Calculated properties

We ran r²SCAN+rVV10 on a two-dimensional crystal of orthorhombic germanium(II) sulfide [Pnma] (1-layer slab) and found that its ionization potential is 5.31 eV. Experimentally, GeS (orthorhombic layered, Pnma) has an ionisation energy of 5.74 eV (XPS).

When the (010) surface of NiWO4 [P2/c] (11.2 Å film) is calculated with r²SCAN+rVV10 (remark: not the ground state), the ionization potential is 8.00 eV.

We ran DFT-PBEsol on the (010) face of SrSbO2Cl [P21/m] (slab thickness = 4.2 Å) and found that its ionization potential is 5.72 eV.

We ran DFT-PBEsol on the (100) face of PbBrI [Pnma] (slab thickness = 8.7 Å) and found that its ionization potential is 5.66 eV.

We ran DFT-r2SCAN on the (100) face of Pb2MgSSe2 [Imm2] (slab thickness = 6.1 Å) and found that its ionization potential is 4.16 eV.

We ran DFT-HSE06 on a slab cut parallel to the (001) plane of titanium(IV) oxide (thickness ≈ 7 Å, Hf substituted for the outermost Ti) and found that its ionization potential is 5.50 eV.

When the (100) face of ScSr2O3Cl [P4/nmm] (slab thickness = 10.2 Å) is calculated with DFT-HSE06, the ionization potential is 5.26 eV.

We ran DFT-HSE06 on the (010) face of TlSrO2Br [P21/m] (slab thickness = 8.7 Å) and found that its ionization potential is 6.44 eV.

We ran DFT-HSE06 on a (001) film of Ba2CoN2 (about 13 Å thick (on the ordered crystal's own axes), with P for the outermost N) (remark: doubtful) and found that its ionization potential is 1.31 eV.

When the (001) surface of NaIn2I3 [Immm] (21.5 Å film) is calculated with DFT-r2SCAN, the ionization potential is 5.03 eV.

We ran DFT-HSE06 on the (010) face of GaInPSb [Cm] (slab thickness = 8.5 Å) and found that its ionization potential is 5.29 eV.

When the (001) face of Ca2GeS4 [Fddd] (slab thickness = 7.5 Å) is calculated with DFT-r2SCAN, the ionization potential is 6.50 eV.

When the (100) face of MgBa2F6 [I4/mmm] (slab thickness = 6.0 Å) is calculated with DFT-PBEsol, the ionization potential is 7.68 eV.

We ran r²SCAN+D3(BJ) on a two-dimensional crystal of Ga4Se3S [C2/m] (layer count 3) (remark: doubtful) and found that its ionization potential is 5.61 eV.

We ran DFT (LDA) on the (100) face of MgCs2Br4 [I4/mmm] (slab thickness = 5.4 Å) and found that its ionization potential is 5.86 eV.

We ran DFT-r2SCAN on the (11-20) face of cesium hexafluoroaurate(V) [R-3m] (slab thickness = 12.1 Å) and found that its ionization potential is 9.15 eV.